MgMnTi2O6 (space group R3) by hybrid DFT (HSE06) -> calculated band gap 3.40 eV
ordered ZnTe₀.₅Se₀.₅ (space group P4̄m2) by an optimally tuned hybrid with spin-orbit coupling -> calculated band gap 2.17 eV [measured: ZnTe0.5Se0.5 (alloy, F-43m): band gap = 2.12 eV]
chalcopyrite CuInS₂ by hybrid DFT (HSE06) -> calculated band gap 1.20 eV [measured: band gap = 1.5 eV (chalcopyrite, 298 K)]
Ag₂InBSe₄ (space group I4̄) by r²SCANh -> calculated band gap 1.55 eV
Ca2InTaO6 (space group P21/c) by r²SCAN+rVV10 -> calculated band gap 4.65 eV
Zr₄BN₂ (space group C2/m) by DFT (r2SCAN) -> calculated band gap 0.00 eV
C15 HfFe₂ (space group Fd3̄m) by DFT (r2SCAN) -> calculated band gap 0.00 eV
Sc₂Fe₃Ir (space group P6₃/mmc) by DFT (r2SCAN) -> calculated band gap 0.00 eV
scheelite SrWO4 (space group I41/a) by DD-r²SCANH with spin-orbit coupling -> calculated band gap 7.55 eV
Bi2OSe2 (space group C2/m) by r²SCAN+rVV10 -> calculated band gap 1.10 eV
In₅As₃Se₃ (space group Cm) by r²SCAN+rVV10 -> calculated band gap 0.79 eV
ordered CuIn₀.₅Ga₀.₅Te₂ (space group I4̄) by HSE06+D3 -> calculated band gap 1.42 eV [measured: CuIn0.5Ga0.5Te2 (alloy, I-42d): band gap = 1.27 eV (film, optical absorption)]
Ba₈In₈O₁₉ (space group Cm) by hybrid DFT (HSE06) -> calculated band gap 2.51 eV
AgMgGaTe₃ (space group Cm) by hybrid DFT (HSE06) -> calculated band gap 1.01 eV
CuGa2AsS2 (space group I-4m2) by hybrid DFT (HSE06) -> calculated band gap 1.17 eV
BiSbSeBr (space group R3̄m) by r²SCAN+rVV10 -> calculated band gap 0.00 eV
LaFeSi (space group P4/nmm) by revTPSS -> calculated band gap 0.00 eV
PbZn₂SiN₄ (space group Pmn2₁) by hybrid DFT (HSE06) -> calculated band gap 1.61 eV
Nd(HCO₂)(SO₄)·H₂O (space group P4₁) by hybrid DFT (HSE06) (remark: 4f levels left out) -> calculated band gap 6.56 eV
Gd₃Cu₃Sb₄ (space group I4̄3d) by DFT (r2SCAN) -> calculated band gap 0.30 eV
Sr₄As₂O (space group I4/mmm) by hybrid DFT (HSE06) -> calculated band gap 1.83 eV
CsZnI3 (space group Cmc21), start: r²SCAN by GW (G0W0@r²SCAN) -> calculated band gap 5.11 eV
Tl₄Ca₃O₉ (space group Cm) by r²SCAN0 -> calculated band gap 2.65 eV
NbAs₃O₈ (space group Pc) by an optimally tuned hybrid with spin-orbit coupling -> calculated band gap 3.76 eV
LiPrO2 (space group P21/c) by hybrid DFT (HSE06) (remark: 4f levels left out) -> calculated band gap 5.00 eV
Hf2ZrN4 (space group Cmcm) by hybrid DFT (HSE06) -> calculated band gap 0.75 eV
SrLaZnRuO₆ (space group Pc) by hybrid DFT (HSE06) -> calculated band gap 2.76 eV
LiBO₂ (space group I4̄2d) by hybrid DFT (HSE06) -> calculated band gap 9.20 eV [measured: LiBO2 (P21/c): optical gap = 7.56 eV (vacuum-UV transmission cutoff)]
NaInTe₂ (space group I4/mcm) by DD-r²SCANH with spin-orbit coupling -> calculated band gap 1.46 eV
Tl₂B₁₂H₁₂ (space group Fm3̄) by hybrid DFT (HSE06) -> calculated band gap 5.22 eV
Ag₂SnTe₂S (space group Cmc2₁) by hybrid DFT (HSE06) -> calculated band gap 0.56 eV
orthorhombic InS (space group Pnnm) by hybrid DFT (HSE06) -> calculated band gap 1.80 eV [measured: band gap = 2.11 eV (orthorhombic, single crystal, 10 K, optical absorption)]